Simulation summary

MoGeSi [I4mm, #107], +1.5% uniaxial strain along [001] / PBE / theoretical band-gap energy 0.00 eV
CuAuZn$_{2}$Ge$_{2}$ [R3m, #160] / PBEsol / theoretical band-gap energy 0.00 eV
LiInTe$_{2}$ [R3m, #160], -1% biaxial strain in the (0001) plane / PBEsol / energy relative to the unstrained structure 1.365 meV atom⁻¹ / mean in-plane stress σ$_{∥}$ (positive = tensile) -0.620 GPa
TiNi2AuZn2 [P4mm], -1.6% biaxial strain in the (100) plane / PBE / volume per atom 13.8 Å³/atom
V$_{4}$TaC$_{5}$ [I4/mmm, #139] / LDA / electronic density of states near the Fermi level (within about 0.2 eV) 0.530 states/eV per atom
ordered In$_{0.25}$Ga$_{0.25}$Al$_{0.5}$Sb [P3m1, #156], -1% biaxial strain in the (0001) plane / PET-MAD-S 1.6 (machine-learned potential) / volume per atom 30.2 Å³/atom
LaLuO$_{3}$ [P3m1, #156] / PBEsol / bulk modulus K 137 GPa
Y$_{3}$PbVO$_{8}$ [Cmcm, #63] / PBE+U / unit cell dimension a 5.667 Å / b lattice parameter 17.87 Å / lattice parameter c 7.469 Å
ordered In$_{0.5}$Ga$_{1.5}$O$_{3}$ [R3, #146] / GFN1-xTB (tight binding) / volume per atom 11.1 Å³/atom
HfO$_{2}$ [P4$_{2}$/nmc, #137] / PBE (remark: without LO-TO splitting) / highest-frequency Γ mode without LO–TO splitting 655 cm^-1 [observed: HfO2 (P21/c): highest zone-centre phonon = 773 cm⁻¹ (Raman scattering)]
FeSe, sheet, -2% uniaxial strain along a shortest lattice vector / PBE (remark: doubtful) / electronic density of states near the Fermi level (within about 0.2 eV) 0.734 states/eV per atom / energy relative to the unstrained structure 2.205 meV atom⁻¹ / uniaxial membrane stress (negative in compression) -1.035 N/m
Fe$_{2}$InP [P2$_{1}$, #4] / LAK / electronic density of states near the Fermi level (within about 0.2 eV) 0.398 states/eV per atom / spin polarization near E$_{F}$ -15.45 % / largest local magnetic moment (spin contribution) 2.447 Bohr magnetons
ordered Hf$_{0.5}$Zr$_{0.5}$Se$_{2}$ [R$\bar{3}$m, #166] / PBEsol / unit cell dimension a 4.947 Å / lattice parameter c 17.88 Å / D$_{calc}$ 7.696 g/cm3 / mean nearest-neighbour (NN) spacing 2.661 Å / minimum first-shell coordination distance d$_{min}$ of Hf 2.638 Å / longest center-to-vertex distance in the Hf coordination polyhedron 2.872 Å
ordered InTe$_{0.25}$Se$_{0.25}$S$_{0.5}$ [P3m1, #156] / PET-MAD-S 1.6+D3(BJ) (machine-learned potential) / Voigt–Reuss–Hill shear modulus 15.08 GPa / modulus of elasticity (Hill average) 38.54 GPa / elastic stiffness coefficient c$_{11}$ 67.59 GPa / elastic stiffness coefficient c$_{12}$ 23.77 GPa / elastic stiffness coefficient c$_{13}$ 13.26 GPa / elastic stiffness coefficient c$_{33}$ 38.57 GPa
Ba$_{2}$InSbO$_{6}$ [P4/mmm, #123] / SevenNet-l3i5 (machine-learned potential) (remark: without LO-TO splitting) / highest-frequency Γ mode without LO–TO splitting 659 cm^-1
La2Au2GeIn [P3m1] / PBE / volume per atom 25.5 Å³/atom